Simulation summary

Task: estimate the r2SCAN, of the electrons alone, at long wavelengths result for Dy<sub>3</sub>GaO<sub>6</sub> in Cmc2<sub>1</sub>.
Answer: refractive index (RI) 1.971 and optical anisotropy Δn 0.038

Task: estimate the r2SCAN, of the electrons alone, at long wavelengths result for KTa<sub>3</sub>O<sub>5</sub>F<sub>6</sub> in P-62m.
Answer: refractive index (RI) 1.722 and optical anisotropy Δn 0.362

Task: estimate the r2SCAN, of the electrons alone, at long wavelengths result for Ca<sub>3</sub>(SeO<sub>3</sub>)<sub>2</sub>Cl<sub>2</sub> in C2/m.
Answer: refractive index (RI) 1.706 and optical anisotropy Δn 0.066

Task: estimate the r2SCAN, of the electrons alone result for KCdScTe3 in Cmcm.
Answer: refractive index (RI) 2.680 and optical anisotropy Δn 0.618

Q: What does r2SCAN, of the electrons alone, at long wavelengths give for Sc<sub>3</sub>IF<sub>8</sub> in Amm2?
A: The refractive index (RI) is 1.566 and the optical anisotropy Δn is 0.135.

Task: estimate the r2SCAN, of the electrons alone result for FeSbSe in P2<sub>1</sub>/c.
Answer: refractive index (RI) 4.866 and optical anisotropy Δn 0.125

Task: estimate the PBEsol, of the electrons alone, at long wavelengths result for CuScOS in P4/nmm.
Answer: refractive index (RI) 2.979 and optical anisotropy Δn 0.187

Q: What does r2SCAN, of the electrons alone, at long wavelengths give for Li<sub>2</sub>MgTiO<sub>4</sub> in I-4?
A: The refractive index (RI) is 1.757 and the optical anisotropy Δn is 0.023.

Q: What does r2SCAN, of the electrons alone give for BeCN<sub>2</sub> in R3m?
A: The refractive index (RI) is 2.026 and the optical anisotropy Δn is 0.350.

Task: estimate the r2SCAN, of the electrons alone, at long wavelengths result for TlNbWO<sub>6</sub> in Imma.
Answer: refractive index (RI) 2.370 and optical anisotropy Δn 0.006

Task: estimate the r2SCAN, of the electrons alone, at long wavelengths result for SrCO<sub>3</sub> in R3m.
Answer: refractive index (RI) 1.648 and optical anisotropy Δn 0.185
When SrCO3 (Pnma) is measured, the refractive index is 1.61 (at 589 nm). When SrCO3 (strontianite, Pnma) is measured, the size of the birefringence is 0.148 (at 589 nm).

Task: estimate the r2SCAN, of the electrons alone, at long wavelengths result for TmAl3(BO3)4 in R32.
Answer: refractive index (RI) 1.751 and optical anisotropy Δn 0.072

Task: estimate the r2SCAN, of the electrons alone, at long wavelengths result for BiP<sub>3</sub>O<sub>9</sub> in P2<sub>1</sub>/c.
Answer: refractive index (RI) 1.736 and optical anisotropy Δn 0.034

Task: estimate the r2SCAN, of the electrons alone, at long wavelengths result for NaTaO<sub>3</sub> in R3c.
Answer: refractive index (RI) 2.146 and optical anisotropy Δn 0.005

Q: What does r2SCAN, of the electrons alone, at long wavelengths give for Rb<sub>2</sub>BaTa<sub>2</sub>O<sub>7</sub> in I4/mmm?
A: The refractive index (RI) is 1.993 and the optical anisotropy Δn is 0.129.

Q: What does r2SCAN, of the electrons alone, at long wavelengths give for CaNbO<sub>3</sub>(OH) in Pca2<sub>1</sub>?
A: The refractive index (RI) is 2.026 and the optical anisotropy Δn is 0.116.

Task: estimate the r2SCAN, of the electrons alone, at long wavelengths result for NaSrP in P4/nmm.
Answer: refractive index (RI) 2.597 and optical anisotropy Δn 0.010

Q: What does r2SCAN, of the electrons alone, at long wavelengths give for CrTh<sub>2</sub>TiN<sub>6</sub> in R3?
A: The refractive index (RI) is 3.990 and the optical anisotropy Δn is 0.489.

Task: estimate the r2SCAN, of the electrons alone, at long wavelengths result for Er3GaS6 in Cmc21.
Answer: refractive index (RI) 2.454 and optical anisotropy Δn 0.060

Task: estimate the r2SCAN, of the electrons alone, at long wavelengths result for Rb2BaSnF6 in R3.
Answer: refractive index (RI) 1.555 and optical anisotropy Δn 0.003

Q: What does r2SCAN, of the electrons alone, at long wavelengths give for BaCaSn in Pnma?
A: The refractive index (RI) is 3.760 and the optical anisotropy Δn is 0.158.

Q: What does r2SCAN, of the electrons alone, at long wavelengths give for NaAgY<sub>2</sub>S<sub>4</sub> in P2/m?
A: The refractive index (RI) is 2.392 and the optical anisotropy Δn is 0.143.

Task: estimate the r2SCAN, of the electrons alone, at long wavelengths result for ScAl<sub>3</sub>C<sub>2</sub>O<sub>2</sub> in R-3m.
Answer: refractive index (RI) 2.537 and optical anisotropy Δn 0.058

Q: What does r2SCAN, of the electrons alone, at long wavelengths give for wolframite-type MgWO<sub>4</sub> in P2/c?
A: The refractive index (RI) is 2.025 and the optical anisotropy Δn is 0.211.
As measured, it has a refractive index of 1.988 (at 633 nm, least principal value, prism coupler).

Task: estimate the r2SCAN, of the electrons alone, at long wavelengths result for BaB<sub>2</sub>O<sub>4</sub> in R-3c.
Answer: refractive index (RI) 1.620 and optical anisotropy Δn 0.119
When it is measured, the refractive index is 1.6776 (α, single crystal, at 533 nm, in the basal plane) and the size of the birefringence is 0.15 (α, single crystal, at 266 nm).

Q: What does r2SCAN, of the electrons alone, at long wavelengths give for orthorhombic BaCl<sub>2</sub> in Pnma?
A: The refractive index (RI) is 1.749 and the optical anisotropy Δn is 0.011.
As measured, it has a refractive index of 1.736 (α).

Task: estimate the r2SCAN, of the electrons alone, at long wavelengths result for Th<sub>2</sub>Si(P<sub>2</sub>O<sub>7</sub>)<sub>3</sub> in P-1.
Answer: refractive index (RI) 1.623 and optical anisotropy Δn 0.052

Task: estimate the r2SCAN, of the electrons alone, at long wavelengths result for K2NbO3(OH) in P1.
Answer: refractive index (RI) 1.917 and optical anisotropy Δn 0.225

Q: What does r2SCAN, of the electrons alone, at long wavelengths give for CaMgZr<sub>2</sub>N<sub>4</sub> in R-3m?
A: The refractive index (RI) is 2.849 and the optical anisotropy Δn is 0.357.

Q: What does r2SCAN, of the electrons alone, at long wavelengths give for Sr<sub>3</sub>Ga<sub>2</sub>N<sub>4</sub> in C2/c?
A: The refractive index (RI) is 2.413 and the optical anisotropy Δn is 0.096.

Q: What does r2SCAN, of the electrons alone, at long wavelengths give for CaGeP<sub>2</sub>S<sub>6</sub> in P2<sub>1</sub>?
A: The refractive index (RI) is 2.401 and the optical anisotropy Δn is 0.260.

Q: What does r2SCAN, of the electrons alone, at long wavelengths give for Na<sub>2</sub>PdSe<sub>2</sub> in Cmc2<sub>1</sub>?
A: The refractive index (RI) is 2.698.